Calculated properties

D022 niobium trialuminide in #139, -1.5% [100] uniaxial strain, lateral dimensions fixed | r2SCAN (remark: without LO-TO splitting) | top zone-centre optical mode 378 cm-1
Zr3SiC in #221 | HSE06 (remark: without LO-TO splitting) | top zone-centre optical mode 595 cm-1
Sn3Si5 in #160 | r2SCAN (remark: without LO-TO splitting) | top zone-centre optical mode 465 cm-1
Si7C in #25 | PBEsol (remark: without LO-TO splitting) | top zone-centre optical mode 697 cm-1
In2Si2O7 in Fd-3m | PBEsol (remark: without LO-TO splitting) | top zone-centre optical mode 819 cm-1 [experimental value: In2Si2O7 (C2/m): highest zone-centre phonon = 1175 cm⁻¹ (infrared spectroscopy)]
V2Pt in #69 | PBEsol (remark: without LO-TO splitting) | top zone-centre optical mode 299 cm-1
gadolinium vanadate (GdVO4) in #125, -3% [110] uniaxial strain, lateral dimensions fixed | PBEsol (remark: without LO-TO splitting) | top zone-centre optical mode 812 cm-1 [experimental value: unstrained GdVO4 (I41/a): highest zone-centre phonon = 830 cm⁻¹ (Raman)]
CdZnSSe in #115, lattice fixed to that of MgZnSSe | PBEsol (remark: without LO-TO splitting) | top zone-centre optical mode 310 cm-1
Ag5Sn in #155 | LDA (remark: without LO-TO splitting) | top zone-centre optical mode 172 cm-1
Mg3ZnO4 in #129 | PBEsol (remark: without LO-TO splitting) | top zone-centre optical mode 658 cm-1
CaAl2B2O7 in #155, at 2 GPa | r2SCAN (remark: without LO-TO splitting) | top zone-centre optical mode 1302 cm-1
CuBTeSe in #9 | PBEsol+U (remark: without LO-TO splitting) | top zone-centre optical mode 565 cm-1
MgTi2O4 in #227, (110)-plane biaxial strain: +3% | PET-OMat-S (machine-learned potential) (remark: without LO-TO splitting) | top zone-centre optical mode 594 cm-1
Sc4SbTe4 in #12 | r2SCAN (remark: without LO-TO splitting) | top zone-centre optical mode 230 cm-1
Pb3CdSSe3 in #8 | HSE06 (remark: without LO-TO splitting) | top zone-centre optical mode 197 cm-1
Pt3Rh in Pm-3m, at 2 GPa | PBEsol (remark: without LO-TO splitting) | top zone-centre optical mode 215 cm-1